{"formula": "Hf₅Al₃", "sg": "P6₃/mcm, No. 193", "xc": "r2SCAN+rVV10, for its lowest face", "E_surf [J m-2]": 2.11, "workfunction ϕ [eV]": 4.09}
{"formula": "6H-BaFeO₃", "experiment": "BaFeO3 (cubic perovskite, Pm-3m): saturation moment per atom = 0.7 μB (powder, in a saturating field, magnetisation)", "xc": "r²SCAN", "total magnetic moment per atom [Bohr magnetons per atom]": 0.67}
{"formula": "(110)-oriented HgZn₃O₄ surface", "sg": "Pmn2₁, No. 31", "xc": "r²SCAN", "surface energy [J m-2]": 0.87}
{"formula": "Hf₂Mo₃Si₄", "sg": "P4₁2₁2, No. 92", "xc": "r²SCAN", "enthalpy of formation [eV/atom]": -0.68}
{"formula": "Sr23MgSn4O32", "sg": "Cmmm", "xc": "r2SCANh", "bandgap calculated with spin–orbit coupling (SOC) [eV]": 3.75, "calculated density [g/cm³]": 4.93, "decomposition energy (negative if stable) [meV atom⁻¹]": 57}
{"formula": "Heusler ScPd2Sn", "sg": "Fm-3m", "experiment": "volume = 17.19 Å³/atom (diffraction)", "xc": "r²SCAN", "atomic volume [A^3/atom]": 17.5}
{"formula": "ScZrAu4", "sg": "P4/mmm", "xc": "r²SCAN", "atomic volume [A^3/atom]": 18.5}
{"formula": "Ga₇RhMo₈O₃₂", "sg": "Fmm2, No. 42", "xc": "r2SCAN+U", "atomic volume [A^3/atom]": 10.6}
{"formula": "GaBr", "sg": "Cmcm, No. 63", "xc": "HSE", "calculated VBM–CBM gap [eV]": 1.91}
{"formula": "Sn5Se7", "sg": "C2/m", "case": "(101) surface", "xc": "r2SCAN+rVV10", "electron work function [eV]": 5.00}
{"formula": "(112)-oriented NbPtGe surface", "sg": "Pnma, No. 62", "xc": "r²SCAN", "surface energy [J m-2]": 1.51}
{"formula": "Ag₈BiGa₇Se₈S₈", "sg": "P1, No. 1", "xc": "r2SCANh", "calculated VBM–CBM gap [eV]": 1.81}
{"formula": "Cu₂ZnGeSe₂S₂", "sg": "Pmn2₁, No. 31", "case": "pair: Cu Zn", "xc": "a learned potential", "ML-potential energy change for the most favourable interchange of two atoms (ML-relaxed cells, not DFT-relaxed) [eV]": 0.26, "ΔE of the lowest-energy other atomic arrangement vs. the reference crystal by machine-learning force field (minimal cells, or any cell if clearly more stable than the reference, MLFF-relaxed and not DFT-relaxed) [meV atom⁻¹]": 0.0}
{"formula": "AlVO₄", "sg": "P-1, No. 2", "xc": "HSE06 (on a learned potential's structures, which DFT didn't relax again where its forces were small, with any size correction from that potential's own relaxations, and in HSE06's lattice)", "energy barrier for interstitial hydrogen migration in three dimensions with the HSE06 hybrid functional [eV]": 0.777}
{"formula": "Co₂₃Rh₂₄AgAs₂₄", "sg": "Pm, No. 6", "xc": "r²SCAN", "calculated VBM–CBM gap [eV]": 0.00}
{"formula": "CaZr(BO₃)₂", "sg": "R-3, No. 148", "xc": "r²SCAN", "calculated density [g/cm³]": 3.64, "decomposition energy (negative if stable) [meV atom⁻¹]": 9, "cohesive energy of the solid [eV/atom]": 6.89}
{"formula": "SnSb₂Te₄", "sg": "R-3m, No. 166", "xc": "G0W0 with spin-orbit coupling", "calculated VBM–CBM gap [eV]": 0.17}
{"formula": "Mg8Sc15VO32", "sg": "R-3m", "xc": "PBE0", "remark": "the magnetic order is undecided", "largest site-resolved magnetic moment [Bohr magnetons]": 1.55, "J_s [T]": 0.04}
{"formula": "CaLa5Se8", "sg": "I-4", "xc": "r2SCAN+rVV10", "bulk elastic modulus [GPa]": 66}
{"formula": "MgMnGe", "sg": "P4/nmm, No. 129", "experiment": "volume = 17.21 Å³/atom (diffraction)", "xc": "r²SCAN", "atomic volume [A^3/atom]": 17.5}
{"formula": "Sc₅Co₂In₄", "sg": "Pbam, No. 55", "xc": "r²SCAN", "degree of elongation of the equilibrium particle shape": 1.04, "particle flatness (Wulff model)": 1.02, "proportion of the equilibrium particle surface occupied by the dominant facet type [%]": 16, "weighted surface energy of the Wulff shape [J m-2]": 1.34, "formation energy of a 5 nm nanoparticle [eV/atom]": -0.280, "Wulff shape sphericity Ψ": 0.96}
{"formula": "In₇RhSe₂₀", "sg": "P1, No. 1", "xc": "r2SCAN+rVV10", "total magnetic moment per atom [Bohr magnetons per atom]": 0.00}
{"formula": "LiAg₁₄In", "sg": "Amm2, No. 38", "xc": "r²SCAN", "modulus of elasticity in shear [GPa]": 29, "Young's modulus [GPa]": 78}
{"formula": "Ca₆RuO₈", "sg": "Fm-3m, No. 225", "xc": "r²SCAN", "enthalpy of formation [eV/atom]": -2.83}
{"formula": "RbCdCl₃", "sg": "Pnma, No. 62", "experiment": "volume = 26.90 Å³/atom (diffraction)", "xc": "r2SCAN+rVV10", "atomic volume [A^3/atom]": 26.6}
{"formula": "CuV2O6", "sg": "P-1", "xc": "r2SCAN+U", "bulk elastic modulus [GPa]": 42}
{"formula": "Cu₂InBS₄", "sg": "I-4, No. 82", "xc": "r2SCANh", "atomic volume [A^3/atom]": 17.5}
{"formula": "cubic Laves phase LaNi₂", "xc": "r²SCAN", "bulk elastic modulus [GPa]": 110}
{"formula": "Ba₇Au₄P", "sg": "Cm, No. 8", "xc": "r²SCAN", "calculated density [g/cm³]": 6.12, "decomposition energy (negative if stable) [meV atom⁻¹]": 44, "cohesive energy of the solid [eV/atom]": 3.37, "N(E_F) [per eV per atom]": 0.74}
{"formula": "ScZr₂In", "sg": "I4/mmm, No. 139", "xc": "r²SCAN", "calculated density [g/cm³]": 6.31, "decomposition energy (negative if stable) [meV atom⁻¹]": 30, "cohesive energy of the solid [eV/atom]": 4.75, "N(E_F) [per eV per atom]": 0.74}
{"formula": "EuZnIn2Sn", "sg": "I4mm", "xc": "r2SCAN+rVV10", "calculated density [g/cm³]": 7.42, "decomposition energy (negative if stable) [meV atom⁻¹]": 48, "cohesive energy of the solid [eV/atom]": 2.97, "N(E_F) [per eV per atom]": 0.23}
{"formula": "Ba₂DyCu₃O₇", "sg": "Pmmm, No. 47", "xc": "r²SCAN", "calculated density [g/cm³]": 7.16, "decomposition energy (negative if stable) [meV atom⁻¹]": 9, "N(E_F) [per eV per atom]": 0.19}